- monoclinic GeMnSe4 [C2/m, monoclinic], AFM, alternating (010) planes: HSE06 calculated electronic band gap 0.00 eV
- monoclinic AgCNS, uniaxial strain ∥ [100]: +3%, transverse dimensions constant: evGW0@r2SCAN calculated electronic band gap 4.02 eV; vs lab value: AgCNS (C2/c): band gap = 3.4 eV (powder, nanostructure, diffuse reflectance)
- trigonal Pt3Se4Te4V [P3m1, trigonal], ferromagnetic configuration: vdW-DF2 calculated electronic band gap 0.00 eV
- trigonal Mg4Pb2SSe5 [P3m1, trigonal]: HSE06 calculated electronic band gap 1.64 eV
- monoclinic Mg2P4Sr3 [C2/m, monoclinic]: LAK calculated electronic band gap 0.32 eV
- hexagonal indium(III) arsenide [P-6m2, hexagonal]: PBEsol calculated electronic band gap 0.00 eV; vs lab value: InAs (phase not stated): band gap = 0.36 eV (direct, approximate value)
- TaNbPt2Se6Te2 [P3m1]: MS-PBEl calculated electronic band gap 0.00 eV
- rhombohedral CrS2Sn [R-3m, rhombohedral], 120-degree spiral spin configuration: HSE06 calculated electronic band gap 0.00 eV
- rhombohedral CuF6Tc [R-3, rhombohedral], +0.75% (0001) biaxial strain: r²SCAN calculated electronic band gap 0.00 eV
- tetragonal Ir8Pt [I4/mmm, tetragonal]: PBEsol calculated electronic band gap 0.00 eV
- Cl [Cmce]: GW (G₀W₀@PBE) calculated electronic band gap 4.85 eV
- AuGaClBr3 [P1]: HSE06 calculated electronic band gap 3.64 eV
- triclinic C7H7ClN2S [P-1, triclinic], under 2 GPa: HSEsol calculated electronic band gap 4.29 eV
- Hf2CrMn [Fm-3m], -3% uniaxial strain along [111], other dimensions held: HSE06 calculated electronic band gap 0.00 eV
- cubic NiSc [Pm-3m, cubic]: PBEsol calculated electronic band gap 0.00 eV
- triclinic C14H4S12 [P-1, triclinic], uniaxial strain ∥ [010]: +3%, transverse dimensions constant: HSE06+D3 (remark: doubtful: the cells may differ in a second way, such as a distortion that only some of them made, so their differences needn't come from the stated change) calculated electronic band gap 2.14 eV